crystal; space group; system; theory; remark; calculated band gap [eV]; experiment
PtIrCu2Al2; Fmm2; -; r²SCAN-L; -; 0.0; -
ordered SnTe0.25S1.75; R3m; -; MS1; -; 0.3; -
PtGe3SSe3; Cm; -; PBEsol+U; -; 0.0; -
corundum-type V2O3; R-3c; +3.38% [0001]/[11-20] shear strain; OFR2; -; 0.0; unstrained V2O3 (monoclinic, antiferromagnetic insulator, C2/c): band gap = 0.75 eV (single crystal, optical conductivity)
O1-NiO2; P-3m1; +3% strain along the [0001] axis, no transverse cell relaxation; rVV10; doubtful: it relaxed to a cell whose proportions differ from the given one's by over 8%; 0.8; -
AsSe; C2/c; under 3 GPa pressure; r²SCAN+D3(BJ); -; 0.9; AsSe (amorphous) at ambient pressure: optical gap = 2.0 eV (approximate)
CaAuGa6; P4/mmm; at 15 GPa; r²SCAN; -; 0.0; -
Ag2CdGeSSe3; Amm2; -; HSE; -; 1.1; -
NaAgGa2Te4; I-42m; -; DFT-LDA; -; 0.0; -
ordered Ga0.4Sc0.6N; C2/m; using the Ga2Al3N5 cell parameters; HSE; -; 1.9; -
MgZnC; F-43m; -; DFT-LDA; -; 0.8; -
CaSc2O4; Fd-3m; -; TPSS; -; 4.0; -
Ga2Sn4BiAs; P1; -; HSE; -; 0.0; -
MnPd8; I4/mmm; AFM, alternating (001) planes; r²SCAN; -; 0.0; -
Sn3PtS2Se6; P2/m; -; mBJ; -; 1.1; -
CrCo3S4; P-43m; biaxially strained by +2% in the (001) plane; GGA-PBEsol; -; 0.0; -
ordered Cs1.5Rb0.5PdH2; Amm2; -; HSE; -; 1.9; -
CrAl2Mo2C5; R3m; -; GGA-PBEsol; -; 0.0; -
Co2HfGe2; I4/mmm; -; MN12-SX; -; 0.0; -
Cs2RbInF6; Fm-3m; -; GGA-PBEsol; -; 5.5; -
C6H5NO3; P2_1/m; under 4 GPa pressure; rVV10; -; 2.2; -
Cu10AlPt; P-62m; -; revTPSS; -; 0.0; -
C3H6MoN2O6; P2_1/m; under 1.5 GPa pressure; DFT-LDA; -; 2.6; -
MnFeCo6; Cmmm; -; r²SCAN; -; 0.0; -